1. cubic double perovskite strontium aluminum niobate: HSE06 computed E$_{gap}$ 4.61 eV
2. trigonal YTiSbO$_{6}$ [P312]: HSE06 computed E$_{gap}$ 4.63 eV
3. Ho$_{2}$Mn$_{2}$O$_{7}$ pyrochlore: HSE06 (remark: 4f levels left out) computed E$_{gap}$ 2.72 eV
4. hexagonal MgNiMn₃O₈ [P6₃mc, #186]: r²SCAN+U computed E$_{gap}$ 1.77 eV
5. triclinic Ge$_{13}$Sb$_{13}$Te$_{32}$ [P1]: r²SCAN+rVV10 computed E$_{gap}$ 0.00 eV
6. tetragonal Ca$_{4}$MgO$_{5}$ [I4]: DD-r²SCANH computed E$_{gap}$ 7.18 eV
7. orthorhombic Ba$_{2}$GaN [Pnma]: HSE06 computed E$_{gap}$ 0.00 eV
8. triclinic Bi$_{3}$In$_{5}$S$_{12}$ [P$\bar{1}$]: HSE06 computed E$_{gap}$ 2.13 eV
9. tetragonal Ga$_{2}$GeTe [I$\bar{4}$2d]: HSEsol computed E$_{gap}$ 1.10 eV
10. triclinic Pb$_{16}$O$_{15}$S [P1], spin-restricted: HSE06+D3 computed E$_{gap}$ 2.70 eV
11. rhombohedral Zn$_{8}$Al$_{15}$MoO$_{32}$ [R$\bar{3}$m]: r²SCANh computed E$_{gap}$ 3.23 eV
12. La2MoO6 [I-42m]: HSE06 computed E$_{gap}$ 4.98 eV [experiment: band gap 3.65 eV (powder, absorption edge from reflection spectrum)]
13. orthorhombic Hf$_{2}$ZrNi$_{4}$Si$_{4}$ [Immm]: PBEsol computed E$_{gap}$ 0.00 eV
14. monoclinic U(C$_{2}$O$_{4}$)$_{2}$·2H$_{2}$O [C2/c]: HSE06 computed E$_{gap}$ 3.17 eV
15. triclinic Cu$_{8}$TiSn$_{3}$S$_{12}$ [P1]: HSE06 computed E$_{gap}$ 1.29 eV
16. As4Se3 [Pnma]: HSE06+D3 computed E$_{gap}$ 1.74 eV